DFT results

| compound | symmetry | case | method | result | experimental value |
|---|---|---|---|---|---|
| In<sub>2</sub>GaN<sub>3</sub> | Pm | under uniaxial strain of +1.2% in the [010] direction | GFN1-xTB (tight binding) | E<sub>strained</sub> − E<sub>unstrained</sub> 0.557 meV/atom; axial stress under uniaxial loading (tensile positive) 1.153 GPa | - |
| Mn3SnAs4O16 | Pm | - | r²SCAN | largest atomic spin magnetic moment 4.460 Bohr magnetons | - |
| In<sub>2</sub>AlPSb<sub>2</sub> | I-4m2 | - | SCAN | calculated band gap 0.47 eV | - |
| delta-WN | P-6m2 | at 16 GPa | r²SCAN | mean atomic volume 9.8 A^3/atom | WN (P-6m2) at ambient pressure: volume 10.23 Å³/atom (diffraction) |
| Li<sub>3</sub>Bi (lithium bismuthide) | P6<sub>3</sub>/mmc | under uniaxial strain of -1.6% in the [0001] direction | GLLB-SC | directional harmonic mean hole mass ⟨1/m<sub>h</sub>*⟩⁻¹ 0.305 m_e | - |
| K<sub>3</sub>Cl<sub>2</sub>Br | I4/mmm | - | GGA-PBEsol | single-crystal elastic constant C33 40.90 GPa; single-crystal elastic constant C44 5.89 GPa; Poisson's ratio (Voigt–Reuss–Hill average) 0.272; longitudinal sound velocity v<sub>l</sub> (polycrystalline) 3.572 km s⁻¹; aggregate shear-wave velocity V<sub>S</sub> 2.001 km s⁻¹; θ<sub>D</sub> from the mean sound velocity 208.8 K | - |
| NaMnF<sub>4</sub> | P2<sub>1</sub>/c | antiferromagnetic order between adjacent (001) planes | GGA-PBE | largest atomic spin magnetic moment 3.586 Bohr magnetons; total energy relative to the ferromagnetically initialized calculation 6.49 meV per Mn atom | NaMnF4 (P21/c): ordered moment 3.5 μB (for Mn, 4 K, neutron powder diffraction) |
| La<sub>4</sub>O<sub>3</sub>Te<sub>3</sub> | P2/m | - | GGA-PBEsol | E<sub>form</sub> -2.22 eV/atom | - |
| Zr<sub>5</sub>C<sub>2</sub>N<sub>3</sub> | R-3m | - | vdW-DF-C09 | density of electronic states g(E) within roughly 0.2 eV on either side of the Fermi level 0.250 states/eV per atom | - |
| NbW2Ge3Si3 | I4mm | +2% biaxial strain in the (100) plane | DFT-LDA | calculated band gap 0.00 eV | - |
| Nb<sub>2</sub>O<sub>5</sub> (niobium pentoxide) | Cmmm | +2% [001] uniaxial strain, lateral dimensions fixed | GGA-PBEsol | calculated band gap 1.46 eV | unstrained Nb2O5 (amorphous): band gap 3.4 eV |
| ZrTi<sub>2</sub>N<sub>3</sub> | C2/m | biaxially strained by +2.4% in the (010) plane, cell otherwise fixed | TPSS | calculated band gap 0.00 eV | - |
| WO<sub>3</sub> (tungsten trioxide) | P-42<sub>1</sub>m | ε<sub>biax</sub> = +1.2% in the (001) plane | r²SCAN | ε<sub>⊥</sub> (normal to the (001) plane) -1.660 % | - |
| W3MoO12 | I4mm | -0.8% uniaxial strain along [110] | r²SCAN | mean atomic volume 14.0 A^3/atom | - |
| ThB<sub>6</sub> (thorium hexaboride) | Pm-3m | ε<sub>biax</sub> = -1.6% in the (001) plane | r²SCAN | density of electronic states g(E) within roughly 0.2 eV on either side of the Fermi level 0.206 states/eV per atom; E<sub>strained</sub> − E<sub>unstrained</sub> 9.229 meV/atom; mean in-plane normal stress in the tension-positive convention -9.713 GPa | - |
| Ba<sub>2</sub>TiRuO<sub>6</sub> | Fm-3m | - | GGA-PBE | E<sub>form</sub> -2.44 eV/atom | - |